DFT results

At the DFT-r2SCAN level, CaZn2P2 (P-3m1) (+4.5% uniaxial strain along [11-20]) shows a lowest optical-branch frequency at the BZ center (negative for an imaginary mode) of 88.51 1/cm, an orientation-averaged phonon thermal conductivity at 300 K of 5.237 W/mK, a 300 K lattice thermal conductivity (LTC) transverse to the c axis of 5.676 W/mK, a c-axis phonon thermal conductivity κph at T = 300 K of 4.359 W/mK and an isotopically pure lattice thermal conductivity κ_pure at 300 K, averaged over x, y and z of 5.375 W/mK. In the lab, unstrained CaZn2P2 (P-3m1) shows a thermal conductivity of 3.3 W/(m K) (295 K, experimental lattice thermal conductivity).
According to DFT-PBEsol, Mg1 Pb1 Sn2 Te4 (P2/m, no. 10) (ε_biax = +4.5% in the (001) plane, all other strains zero) has a lowest optical-branch frequency at the BZ center (negative for an imaginary mode) of -39.53 1/cm.
According to DFT-PBEsol, Ga1 Zr2 (I4/mcm, no. 140) has a lowest optical-branch frequency at the BZ center (negative for an imaginary mode) of 85.07 1/cm.
According to AM05, L12 AuNi3 has a lowest optical-branch frequency at the BZ center (negative for an imaginary mode) of 145.5 1/cm.
According to DFT-PBEsol, As1 In5 N1 P3 (Imm2, no. 44) (uniaxial strain ∥ [100]: -1%) has a lowest optical-branch frequency at the BZ center (negative for an imaginary mode) of 43.05 1/cm.
According to PET-OMat-S (machine-learned potential), ordered In0.2Ga0.8As (Imm2, no. 44) has a lowest optical-branch frequency at the BZ center (negative for an imaginary mode) of 48.07 1/cm, an orientation-averaged phonon thermal conductivity at 300 K of 15.54 W/mK and an isotopically pure lattice thermal conductivity κ_pure at 300 K, averaged over x, y and z of 15.66 W/mK.
At the DFT-HSE06 level, beta-Co2As2O7 (under 15 GPa) (remark: doubtful: the cells may be in different spin or electronic states, so their differences needn't come from the stated change) shows a lowest optical-branch frequency at the BZ center (negative for an imaginary mode) of -365.8 1/cm.
According to MACE-MPA-0 (machine-learned potential), Zr2Ru3PtSi3 (Amm2) has a lowest optical-branch frequency at the BZ center (negative for an imaginary mode) of 71.77 1/cm.
According to SevenNet-l3i5 (machine-learned potential), Ge1 O6 Ru2 (P-31m, no. 162) (using the PbRu2O6 cell parameters) has a lowest optical-branch frequency at the BZ center (negative for an imaginary mode) of -192.4 1/cm.
According to MACE-MPA-0 (machine-learned potential), TaFeIr2 (I-4m2) (remark: not the ground state) has a lowest optical-branch frequency at the BZ center (negative for an imaginary mode) of 95.75 1/cm.
According to SevenNet-l3i5 (machine-learned potential), F6 In1 La1 (R-3, no. 148) has a lowest optical-branch frequency at the BZ center (negative for an imaginary mode) of 42.27 1/cm.
According to PET-OMat-S (machine-learned potential), Mo1 Nb2 O8 (Cmm2, no. 35) has a lowest optical-branch frequency at the BZ center (negative for an imaginary mode) of -259.3 1/cm.
At the MACE-MPA-0+D3(BJ) (machine-learned potential) level, Ca4ZnO5 (I4) shows a lowest optical-branch frequency at the BZ center (negative for an imaginary mode) of 115.9 1/cm.
At the DFT-PBEsol level, Mg2CdZnTe4 (Pmm2) (+1.12% shear strain between [010] and [100]) shows a lowest optical-branch frequency at the BZ center (negative for an imaginary mode) of 33.91 1/cm, a mean electronic dielectric constant ε∞ of 7.094 and a directionally averaged long-wavelength refractive index of 2.663.
According to SevenNet-0 (machine-learned potential), Mn1 Si1 Zn1 (P4/nmm, no. 129) (remark: not the ground state) has a lowest optical-branch frequency at the BZ center (negative for an imaginary mode) of 61.58 1/cm.
According to DFT-r2SCAN, In2ZrF6 (C2/m) (+2% uniaxial strain along [100], other dimensions held) has a lowest optical-branch frequency at the BZ center (negative for an imaginary mode) of 32.98 1/cm, a mean electronic dielectric constant ε∞ of 3.110 and a directionally averaged long-wavelength refractive index of 1.764.
According to DFT-PBEsol, Pb2 S1 Se1 Sn1 Te1 (Imm2, no. 44) (remark: doubtful: it relaxed to a cell whose proportions differ from the given one's by over 8%) has a lowest optical-branch frequency at the BZ center (negative for an imaginary mode) of -45.92 1/cm.
At the SevenNet-0 (machine-learned potential) level, Ba1 N2 Sn1 (P4/nmm, no. 129) (using the BaTiN2 cell parameters) shows a lowest optical-branch frequency at the BZ center (negative for an imaginary mode) of 74.06 1/cm.
According to PET-OMat-S (machine-learned potential), Ag1 Ni2 Zn1 (P4/mmm, no. 123) (under 6 GPa) has a lowest optical-branch frequency at the BZ center (negative for an imaginary mode) of 141.9 1/cm.
At the DFT-HSE06 level, Ba1 Ga3 La2 (P4/mmm, no. 123) shows a lowest optical-branch frequency at the BZ center (negative for an imaginary mode) of 50.88 1/cm.
At the DFT-PBEsol level, RuPt2Al4 (R-3m) shows a lowest optical-branch frequency at the BZ center (negative for an imaginary mode) of 92.93 1/cm.
According to DFT (LDA), Ba1 F6 W1 (Fm-3m, no. 225) has a lowest optical-branch frequency at the BZ center (negative for an imaginary mode) of -33.63 1/cm.
At the HISS level, blue gold (AuIn2) (uniaxial strain ∥ [111]: +1.6%) shows a lowest optical-branch frequency at the BZ center (negative for an imaginary mode) of 112.7 1/cm.
At the DFT-HSE06 level, Au2 Pt3 (R-3m, no. 166) shows a lowest optical-branch frequency at the BZ center (negative for an imaginary mode) of 31.26 1/cm.